DFT results

Calculations on rhombohedral Li2CuAlAs2 [R3m, #160] (at 10 GPa) with DFT (PBEsol) yield an a of 3.960 angstrom, a cell parameter along the c axis of 19.47 angstrom, a crystal density of 4.792 g/cc, an average nearest-neighbor distance ⟨dNN⟩ of 2.353 angstrom, a d_min(Li–first shell) of 2.274 angstrom and a longest Li–neighbour distance in the first coordination sphere of 2.849 angstrom.
With PET-OMat-S (machine-learned potential), we obtain for beta-Si3N4 (+1.5% biaxial strain in the (0001) plane) an energy difference ΔE with respect to the unstrained lattice of 7.711 meV atom⁻¹ and an average of the two in-plane principal stresses (tension taken as positive) of 7.639 GPa.
With DFT (PBE), we obtain for ZrWO5 [I4mm] (remark: doubtful: it includes the strain energy of another functional's geometry) a formation energy of -2.57 eV atom⁻¹.
With PET-OMAD-S (machine-learned potential), we obtain for ZrSiC2 [R3m] a GH of 54.99 GPa, a Hill Young's modulus EH of 148.0 GPa, an elastic constant C11 of 271.8 GPa, an elastic constant C12 of 86.58 GPa, an elastic constant C13 of 102.1 GPa and an elastic constant C33 of 322.1 GPa.
With revTPSS, we obtain for orthorhombic PbTiO2S [Amm2, #38] a V/N of 15.6 Å³ per atom.
With r2SCAN meta-GGA, we obtain for Pb2ZrNbO6 [P4/mmm] (-1% biaxial strain in the (001) plane) an a of 5.755 angstrom, a cell parameter along the c axis of 4.142 angstrom, a crystal density of 8.406 g/cc, an average nearest-neighbor distance ⟨dNN⟩ of 2.191 angstrom, a d_min(O–first shell) of 1.989 angstrom and a longest O–neighbour distance in the first coordination sphere of 2.080 angstrom.
Calculations on rhombohedral Na2SnMoO6 [R-3, #148] with DFT (PBE) (remark: doubtful: it includes the strain energy of another functional's geometry) yield a formation energy of -1.81 eV atom⁻¹.
Calculations on BaMnAsBi [I4/mmm] with DFT (PBE) yield a largest atomic spin magnetic moment of 3.744 μB.
With DFT (PBE), we obtain for an isolated sheet of ordered NbS0.5Se1.5 a formation energy of -0.91 eV atom⁻¹.
Calculations on rhombohedral Li2TaAsO6 [R3, #146] with LAK yield a calculated band-gap energy of 3.61 eV.
With DFT (PBE), we obtain for trigonal K2PtC2 [P-3m1, #164] (+2% biaxial strain in the (0001) plane) an a of 5.292 angstrom, a cell parameter along the c axis of 5.218 angstrom, a crystal density of 3.902 g/cc, an average nearest-neighbor distance ⟨dNN⟩ of 2.147 angstrom, a d_min(Pt–first shell) of 1.970 angstrom and a longest Pt–neighbour distance in the first coordination sphere of 1.970 angstrom. Experiment gives unstrained K2PtC2 (P-3m1) a = 5.123 Å (298 K, neutron powder diffraction).
Calculations on RbKAg2 [Fm-3m] (at 2 GPa) with DFT (PBEsol) yield a V/N of 30.3 Å³ per atom.
Calculations on ThOs2Si2 [I4/mmm] (+1.5% uniaxial strain along [001]) with SevenNet-0 (machine-learned potential) yield a lowest ω_opt(Γ) (< 0 if imaginary) of 58.34 cm-1.
With r2SCAN meta-GGA, we obtain for LiAuCl2 [R-3m] (on the lattice of LiAgCl2) a hole conductivity effective mass (directional harmonic mean) of 0.964 m₀.
Calculations on orthorhombic ordered SnS0.5Se0.5 [Amm2, #38] (-3% biaxial strain in the (001) plane) with DFT-LDA yield an energy difference ΔE with respect to the unstrained lattice of 18.86 meV atom⁻¹ and an average of the two in-plane principal stresses (tension taken as positive) of -4.318 GPa.
With SevenNet-l3i5 (machine-learned potential), we obtain for tetragonal PbAl2ZrO6 [I-42m, #121] (remark: without LO-TO splitting) a highest optical phonon frequency at Γ of 705 cm-1.